First-principles data

compound & symmetry & method & result & observed \\
\hline
Ca4SnGeTe6 & C2/m & HSE06 hybrid DFT & mass density 4.886 g/cc; mean nearest-neighbor separation 3.109 Å; a-axis lattice constant 7.732 Å; b lattice parameter 13.46 Å; cell parameter along the c axis 7.727 Å; β (conventional cell) 109.2 deg & - \\
foordite Nb₂SnO₆ & - & HSE06 hybrid DFT & mass density 5.696 g/cc; mean nearest-neighbor separation 1.898 Å; a-axis lattice constant 17.14 Å; b lattice parameter 4.873 Å; cell parameter along the c axis 5.592 Å; β (conventional cell) 91.68 deg & Nb2SnO6 (C2/c): a = 17.12 Å (film, 20 nm, X-ray diffraction, on the paper's own axes) \\
Pb₄SnSe₃TeS & Pm, no. 6 & DFT (PBEsol) & mass density 7.811 g/cc; mean nearest-neighbor separation 2.966 Å; a-axis lattice constant 7.460 Å; b lattice parameter 4.322 Å; cell parameter along the c axis 17.91 Å; β (conventional cell) 98.25 deg & - \\
ordered PbHgSe₁.₇₅S₀.₂₅ & P3m1, no. 156 & HSE06 hybrid DFT & mass density 7.747 g/cc; mean nearest-neighbor separation 2.712 Å; a-axis lattice constant 8.634 Å; cell parameter along the c axis 7.359 Å; mean S–neighbor distance (3 nearest neighbors) 2.609 Å; mean Se–neighbor distance (3 nearest neighbors) 2.770 Å & - \\
Cs₆Sn₂Bi₅Sb & P1, no. 1 & r2SCAN meta-GGA & mass density 5.450 g/cc; mean nearest-neighbor separation 3.388 Å; a-axis lattice constant 8.948 Å; b lattice parameter 8.948 Å; cell parameter along the c axis 9.877 Å; mean Sb–neighbor distance (2 nearest neighbors) 2.964 Å & - \\
InGaAl₂NP₃ & Cm, no. 8 & r2SCAN meta-GGA & mass density 3.731 g/cc; mean nearest-neighbor separation 2.247 Å; a-axis lattice constant 25.68 Å; b lattice parameter 3.775 Å; cell parameter along the c axis 6.561 Å; β (conventional cell) 104.7 deg & - \\
Sn₂Pb₂HgSe₅ & Cm, no. 8 & r2SCAN meta-GGA & mass density 7.435 g/cc; b lattice parameter 4.240 Å; cell parameter along the c axis 10.38 Å; mean Pb–neighbor distance (6 nearest neighbors) 3.079 Å & - \\
Hf₄Ni₄BiSb₃ & Fmm2, no. 42 & r2SCAN+D3(BJ) & mass density 10.13 g/cc; mean nearest-neighbor separation 2.566 Å; a-axis lattice constant 6.370 Å; b lattice parameter 8.013 Å; cell parameter along the c axis 19.56 Å; mean shortest distance from Bi to any other atom 2.736 Å & - \\
Ba2Sr2Au4As3P & C2 & r2SCAN meta-GGA & mass density 7.942 g/cc; mean nearest-neighbor separation 2.805 Å; a-axis lattice constant 6.325 Å; b lattice parameter 15.61 Å; cell parameter along the c axis 6.326 Å; β (conventional cell) 90.50 deg & - \\
ordered SrNa₂Se₀.₅S₁.₅ & Cm, no. 8 & DFT (PBEsol) & mass density 2.948 g/cc; mean nearest-neighbor separation 2.808 Å; a-axis lattice constant 16.44 Å; b lattice parameter 4.450 Å; cell parameter along the c axis 7.711 Å; β (conventional cell) 117.9 deg & - \\
NbSn₂PtTe₂Se₆ & P1̄, no. 2 & r2SCAN+D3(BJ) & mass density 6.586 g/cc; mean nearest-neighbor separation 2.611 Å; a-axis lattice constant 6.197 Å; b lattice parameter 6.715 Å; cell parameter along the c axis 7.605 Å; mean Te–neighbor distance (3 nearest neighbors) 2.813 Å & - \\
Ag4CuAuV2Te8 & I-4m2 & r2SCAN meta-GGA & mass density 6.064 g/cc; mean nearest-neighbor separation 2.624 Å; a-axis lattice constant 9.046 Å; cell parameter along the c axis 12.14 Å; mean Cu–neighbor distance (4 nearest neighbors) 2.545 Å; mean Au–neighbor distance (4 nearest neighbors) 2.678 Å & - \\
VCr5Mo & P21/m & DFT (PBEsol) & mass density 8.042 g/cc; mean nearest-neighbor separation 2.456 Å; a-axis lattice constant 6.285 Å; b lattice parameter 4.077 Å; cell parameter along the c axis 7.073 Å; β (conventional cell) 112.0 deg & - \\
PdPtNi₂SiGe & P2₁/m, no. 11 & r2SCAN meta-GGA & mass density 10.98 g/cc; mean nearest-neighbor separation 2.346 Å; a-axis lattice constant 6.123 Å; b lattice parameter 3.592 Å; cell parameter along the c axis 7.149 Å; β (conventional cell) 90.90 deg & - \\
Ag₃AsSe₄ & Pmn2₁, no. 31 & r2SCAN meta-GGA & mass density 5.865 g/cc; mean nearest-neighbor separation 2.452 Å; a-axis lattice constant 8.085 Å; b lattice parameter 7.416 Å; cell parameter along the c axis 6.747 Å; mean As–neighbor distance (4 nearest neighbors) 2.360 Å & - \\
ordered Sc₀.₁Ga₀.₁Al₀.₈N & C2/m, no. 12 & HSE06 hybrid DFT & mass density 4.512 g/cc; mean nearest-neighbor separation 2.006 Å; a-axis lattice constant 5.021 Å; b lattice parameter 14.57 Å; cell parameter along the c axis 5.021 Å; β (conventional cell) 109.4 deg & - \\
Cd3Hg2S5 & Imm2 & HSE06 hybrid DFT & mass density 5.794 g/cc; mean nearest-neighbor separation 2.554 Å; a-axis lattice constant 4.177 Å; b lattice parameter 20.87 Å; cell parameter along the c axis 5.909 Å; mean S–neighbor distance (4 nearest neighbors) 2.558 Å & - \\
NiPt₇Al₄ & Pm, no. 6 & r2SCAN meta-GGA & mass density 14.91 g/cc; mean nearest-neighbor separation 2.533 Å; a-axis lattice constant 5.343 Å; b lattice parameter 4.047 Å; cell parameter along the c axis 7.892 Å; β (conventional cell) 90.25 deg & - \\
Ca₇PbO₄Po₄ & I4̄2m, no. 121 & HSE06 hybrid DFT & mass density 5.850 g/cc; mean nearest-neighbor separation 2.533 Å; a-axis lattice constant 6.538 Å; cell parameter along the c axis 18.43 Å; mean shortest distance from Pb to any other atom 2.536 Å; mean shortest distance from Ca to any other atom 2.293 Å & - \\
Sc₅CuSe₆S₂ & R3m, no. 160 & HSE06 hybrid DFT & mass density 4.156 g/cc; mean nearest-neighbor separation 2.509 Å; a-axis lattice constant 7.747 Å; cell parameter along the c axis 19.05 Å; mean S–neighbor distance (4 nearest neighbors) 2.556 Å; mean Se–neighbor distance (4 nearest neighbors) 2.661 Å & - \\
Ac4SiGeI4 & P2/m & rev-vdW-DF2 & mass density 6.191 g/cc; mean nearest-neighbor separation 3.271 Å; a-axis lattice constant 8.005 Å; b lattice parameter 4.630 Å; cell parameter along the c axis 11.29 Å; β (conventional cell) 103.6 deg & - \\
Fe₃Ni₂Cu & C2, no. 5 & DFT (PBEsol) & mass density 8.809 g/cc; mean nearest-neighbor separation 2.448 Å; a-axis lattice constant 4.327 Å; b lattice parameter 7.466 Å; cell parameter along the c axis 4.370 Å; β (conventional cell) 111.5 deg & - \\
Al₂Mo₅ & R3̄m, no. 166 & r2SCAN meta-GGA & mass density 8.196 g/cc; mean nearest-neighbor separation 2.617 Å; a-axis lattice constant 4.446 Å; cell parameter along the c axis 18.95 Å; mean Mo–neighbor distance (8 nearest neighbors) 2.707 Å & - \\
ordered Rb₄Si₀.₅Ge₀.₅O₄ & P1, no. 1 & r2SCAN meta-GGA & mass density 4.078 g/cc; mean nearest-neighbor separation 2.174 Å; a-axis lattice constant 6.816 Å; b lattice parameter 6.931 Å; cell parameter along the c axis 9.333 Å; mean Si–neighbor distance (4 nearest neighbors) 1.661 Å & - \\